{"formula": "monoclinic Dy2FeGa2", "sg": "C2/m, No. 12", "xc": "GGA-PBE", "volume [Å³/atom]": 20.9}
{"formula": "MgGd2Ge2", "sg": "P4/mbm", "xc": "PBE+U", "lattice constant a [Å]": 7.342, "lattice constant c [Å]": 4.315, "experiment": "a = 7.291, c = 4.283 Å (diffraction)"}
{"formula": "tetragonal CsKBrI", "sg": "P4mm, No. 99", "xc": "PBEsol+SOC", "remark": "doubtful", "hole mass (harmonic mean over directions) [m_e]": 1.160}
{"formula": "Pb2WO5", "sg": "C2/m", "xc": "GGA-PBE", "hole mass (harmonic mean over directions) [m_e]": 2.223}
{"formula": "tetragonal ordered MnSe0.5Te0.5", "sg": "P4mm, No. 99", "xc": "rev-vdW-DF2", "net moment [μB/atom]": 0.72}
{"formula": "Bi2YLuO6", "sg": "P3m1", "xc": "SevenNet-l3i5 (machine-learned potential)", "volume [Å³/atom]": 14.6}
{"formula": "cubic WRh", "sg": "Pm-3m, No. 221", "xc": "vdW-DF-C09", "energy of formation [eV/atom]": 0.39}
{"formula": "Se", "sg": "Pm-3m", "case": "+2.4% biaxial strain in the (001) plane", "xc": "PBE+SOC", "remark": "doubtful", "mean Fermi velocity [10⁵ m/s]": 13.64, "energy relative to the unstrained cell [meV/atom]": 11.71}
{"formula": "trigonal ordered Hg0.5Cd0.5Se", "sg": "P3m1, No. 156", "case": "at 3 GPa", "xc": "rev-vdW-DF2", "volume [Å³/atom]": 28.5}
{"formula": "ReSeO6", "sg": "P6/mmm", "case": "at 3 GPa", "xc": "LDA", "lattice constant a [Å]": 7.132, "lattice constant c [Å]": 7.438, "density [g/cm³]": 5.491, "mean distance to the nearest neighbour [Å]": 1.850, "shortest distance from O to its first shell of neighbours [Å]": 1.821, "longest distance from O to its first shell of neighbours [Å]": 1.898}
{"formula": "β-LiRhO2", "xc": "GGA-PBE", "lowest optical phonon at the zone centre (negative if imaginary) [cm⁻¹]": 103.1}
{"formula": "monoclinic ZrNi3GeSi3", "sg": "Pm, No. 6", "xc": "revPBE", "density of states within about 0.2 eV of the Fermi level [states/eV per atom]": 0.383}
{"formula": "trigonal FeCoNi", "sg": "P3m1, No. 156", "case": "+3% uniaxial strain along [0001]", "xc": "r²SCAN", "density of states within about 0.2 eV of the Fermi level [states/eV per atom]": 0.922, "mean Fermi velocity [10⁵ m/s]": 3.328, "spin polarisation near the Fermi level [%]": -71.06, "largest spin moment on one atom [μB]": 2.780}
{"formula": "orthorhombic TiWSn4", "sg": "Fdd2, No. 43", "case": "+4.5% biaxial strain in the (001) plane", "xc": "revTPSS", "density of states within about 0.4 eV of the Fermi level [states/eV per atom]": 0.609}
{"formula": "tetragonal ordered Ga0.5Al0.5N", "sg": "P4/mmm, No. 123", "xc": "PET-OMat-S (machine-learned potential)", "energy of formation [eV/atom]": -0.63}
{"formula": "monoclinic RuCu3", "sg": "C2/m, No. 12", "case": "on the lattice of CoCu3", "xc": "LDA", "density of states within about 0.2 eV of the Fermi level [states/eV per atom]": 0.516, "mean Fermi velocity [10⁵ m/s]": 4.139}